First-principles data

| Formula | Symmetry | System | Method | Remark | Result | measured |
|---|---|---|---|---|---|---|
| rubidium tetrathioarsenate (Rb3AsS4) | I-43m | - | diffusion Monte Carlo on cohesion (with LDA's fixed nodes, against r2SCAN) | - | DMC correction to the cohesive energy 0.05 eV/atom | - |
| Sr4CaCl10 | I4/m | - | r2SCAN+rVV10 | - | mean atomic volume 27.3 Å³ per atom | - |
| RbSnS3 | P-1 | - | HSE06 hybrid DFT | - | computed band gap 2.51 eV | - |
| Fe6CoSi | R-3m | - | r2SCAN meta-GGA | - | shear elastic modulus 91 GPa; elastic modulus 235 GPa | - |
| NiPtF6 | R-3 | - | r2SCAN+U | - | mean atomic volume 12.0 Å³ per atom | volume 12.00 Å³/atom (diffraction) |
| cobalt (Co) | Fm-3m | (110) slab | r2SCAN meta-GGA | - | work function 4.55 eV | Co (fcc, Fm-3m): work function 5 eV |
| mazorite (barium phosphate) | - | - | r2SCAN meta-GGA | - | E_f -3.15 eV/atom | formation enthalpy -4174 kJ/mol, or -3.328 eV/atom (298.15 K) |
| Li2BeGeS4 | I-42m | - | HSE06 hybrid DFT | - | computed band gap 3.01 eV | - |
| K2BH4 | P21/m | - | r2SCAN meta-GGA | - | density 1.04 g/cm^3; decomposition energy (negative if stable) 31 meV atom⁻¹; cohesive energy of the solid 2.82 eV/atom; DOS at EF 0.12 per eV per atom | - |
| NaMo2(P2O7)2 | P1 | - | r2SCAN+U | - | incompressibility 64 GPa | - |
| Cs3InO3 | P21/c | - | r2SCAN meta-GGA | - | mean atomic volume 25.3 Å³ per atom | - |
| NaBa4B3N6 | Im-3m | - | r2SCAN meta-GGA | - | magnetization M 0.00 μB per atom | - |
| (001) MgNiSnO4 surface | P4122 | - | r2SCAN meta-GGA | may be polar | γ_surf 1.55 J/m^2 | - |
| NbV3O8 | Cm | - | HSE06 hybrid DFT | - | magnetization M 0.00 μB per atom | - |
| Th3As2N2 | R-3m | - | r2SCAN meta-GGA | - | E_f -1.81 eV/atom | - |
| MAX-phase Mo2GaC | - | - | r2SCAN meta-GGA | - | incompressibility 204 GPa | - |